monoclinic MgMnZnN3 (space group Cc, No. 9), ferromagnetic (001) planes stacked antiferromagnetically by GGA-PBE -> V/N 11.7 Å^3/atom
orthorhombic ordered W0.5Mo0.5N (space group Pmma, No. 51) by r²SCAN (remark: doubtful: the cells may differ in a second way, such as a distortion that only some of them made, so their differences needn't come from the stated change) -> V/N 10.0 Å^3/atom
rhombohedral manganese(II) oxide (space group R-3m, No. 166) by PET-OMat-S (machine-learned potential) (remark: doubtful) -> V/N 11.5 Å^3/atom [observed: MnO (Fm-3m): volume = 10.98 Å³/atom (diffraction)]
monoclinic BiSbSe2Te (space group P2/m, No. 10) by LDA -> V/N 28.8 Å^3/atom
tetragonal SrRu2SnO6 (space group P4/mmm, No. 123), under 8 GPa pressure by GGA-PBEsol -> V/N 11.5 Å^3/atom
rhombohedral Ti6NbN7 (space group R-3m, No. 166), under 3 GPa pressure by r²SCAN -> V/N 9.6 Å^3/atom
monoclinic sodium ferrite (space group C2/m, No. 12), biaxial ε∥ = +1%, (100) plane by SevenNet-0+D3(BJ) (machine-learned potential) -> V/N 10.9 Å^3/atom [observed: unstrained NaFeO2 (Pna21): volume = 13.60 Å³/atom (diffraction)]
BiScO3 (space group R3m) by MACE-MPA-0 (machine-learned potential) -> V/N 15.3 Å^3/atom [observed: BiScO3 (C2): volume = 13.73 Å³/atom (diffraction)]
SrMn2SbBi (space group P3m1) by MACE-MPA-0 (machine-learned potential) -> V/N 28.6 Å^3/atom
monoclinic CoRu3Si4 (space group Pm, No. 6) by PET-OMat-S (machine-learned potential) -> V/N 13.2 Å^3/atom
hexagonal PtNiSi (space group P63/mmc, No. 194) by PET-OMat-S (machine-learned potential) -> V/N 12.8 Å^3/atom
cubic ScLiSn (space group F-43m, No. 216) by GGA-PBE -> V/N 21.1 Å^3/atom
hexagonal tungsten dioxide (space group P63/mmc, No. 194) by r2SCAN+D3(BJ)-ATM -> V/N 11.5 Å^3/atom [observed: WO2 (P21/c): volume = 11.09 Å³/atom (diffraction)]
trigonal HfSiC2 (space group P3m1, No. 156), +2% uniaxial deformation along [0001] by GGA-PBEsol -> V/N 13.0 Å^3/atom
CdSe (space group Fm-3m) by r2SCAN+rVV10 -> V/N 22.7 Å^3/atom [observed: CdSe (P63mc): volume = 28.05 Å³/atom (diffraction)]
orthorhombic ZnSiN2 (space group Pna21) by PBEsol+D3 -> V/N 10.2 Å^3/atom
tetragonal K2Ag2SeTe (space group P4mm, No. 99), +0.8% uniaxial deformation along [001] by PET-OMat-S+D3(BJ) (machine-learned potential) -> V/N 27.2 Å^3/atom
monoclinic BiSb3SeTe5 (space group Cm, No. 8), biaxial ε∥ = -1%, (001) plane by r2SCAN+D3(BJ) -> V/N 32.0 Å^3/atom
orthorhombic Hf2TiNbN4 (space group Pmmm, No. 47), biaxial ε∥ = -1%, (100) plane by GGA-PBEsol -> V/N 10.6 Å^3/atom
tetragonal Al3Ti2N3O4 (space group I-4m2, No. 119), under 8 GPa pressure by GGA-PBE -> V/N 10.5 Å^3/atom
orthorhombic ordered Zr0.5Ti0.5Si2 (space group F222, No. 22), +0.8% uniaxial deformation along [010] by GGA-PBE -> V/N 15.6 Å^3/atom
trigonal ordered GeS1.75Se0.25 (space group P3m1, No. 156), biaxial ε∥ = +2%, (0001) plane by PBE+D3 -> V/N 20.8 Å^3/atom
monoclinic ordered In2S1.5Se1.5 (space group P2/m, No. 10), biaxial ε∥ = -1.5%, (001) plane by PBE+D3(BJ) -> V/N 23.7 Å^3/atom
monoclinic ReMoN2O2 (space group Pc, No. 7), under 4 GPa pressure by CHGNet 0.3.0 (machine-learned potential) -> V/N 10.5 Å^3/atom